Compound  Space group  System  observed  Functional  Remark  Result
delafossite GaCuO2  R-3m  -  -  BLYP  -  Voigt–Reuss–Hill shear modulus 53.39 GPa; VRH Young's modulus 141.2 GPa; elastic stiffness constant C11 200.2 GPa; elastic stiffness constant C12 72.39 GPa; elastic stiffness constant C13 77.36 GPa
zinc-blende BeS  -  +1.5% uniaxial strain along [111]  -  DFT (PBEsol)  -  longitudinal sound velocity vl (polycrystalline) 8.711 km s⁻¹; transverse elastic wave velocity in the polycrystal 5.236 km s⁻¹; elastic Debye temperature θD 710.6 K
Al4AsP3  P-43m  -  -  WC  doubtful: it includes the strain energy of another functional's geometry  energy of mixing ΔE_mix (reference states: AlAs and AlP, both in space group F-43m) 5.165 meV/atom
VWSi4  P4/mmm  -  -  PET-OMAD-S (machine-learned potential)  -  E_f -0.5 eV atom⁻¹
NaCsS  P4/nmm  at 1 GPa  -  PET-MAD-S 1.6 (machine-learned potential)  -  direction-averaged lattice contribution to the thermal conductivity at 300 K 2.038 W/mK; lattice contribution to the thermal conductivity normal to the c axis at 300 K 2.191 W/mK; κL along the c axis at 300 K 1.733 W/mK; average κL at 300 K (isotopically pure) 2.040 W/mK
Nb2PbO6  P-31m  -  Nb2PbO6 (phase not stated): Young's modulus = 29 GPa (ceramic, poled)  DFT (PBEsol)  -  hole effective mass mh* harmonically averaged over directions 0.650 mₑ; Voigt–Reuss–Hill shear modulus 43.02 GPa; VRH Young's modulus 113.2 GPa; elastic stiffness constant C11 232.1 GPa; elastic stiffness constant C12 125.7 GPa
ZrSi2  Fddd  on the lattice of TiSi2  -  DFT (PBEsol)  -  electron-phonon coupling parameter 0.310; electron mean free path λ (300 K) 14.17 nm
cubic ReO3  -  at 10 GPa  -  DFT (PBE)  doubtful  average DOS within approximately ±0.2 eV of the Fermi level 0.208 states/eV per atom
rock-salt SrSe  -  -  -  PET-OMAD-S (machine-learned potential)  -  longitudinal sound velocity vl (polycrystalline) 4.047 km s⁻¹; transverse elastic wave velocity in the polycrystal 2.398 km s⁻¹; elastic Debye temperature θD 255.2 K
cubic ZnSe  -  -2% biaxial strain in the (111) plane  unstrained ZnSe (F-43m): volume = 22.76 Å³/atom (diffraction)  RPBE  -  average volume per atom 25 Å³ per atom
NaNCO  R3m  -  -  r2SCAN meta-GGA  -  conduction-band effective mass 0.63 mₑ
AlB2-type TaB2  P6/mmm  -  Debye temperature = 545 K  DFT (PBEsol)  -  elastic stiffness constant C44 233.9 GPa; Γ-point frequency of the computational cell's topmost phonon branch 807.9 cm^-1; Poisson's ratio νH in the Hill approximation 0.223; longitudinal sound velocity vl (polycrystalline) 7.008 km s⁻¹; transverse elastic wave velocity in the polycrystal 4.182 km s⁻¹; elastic Debye temperature θD 661.3 K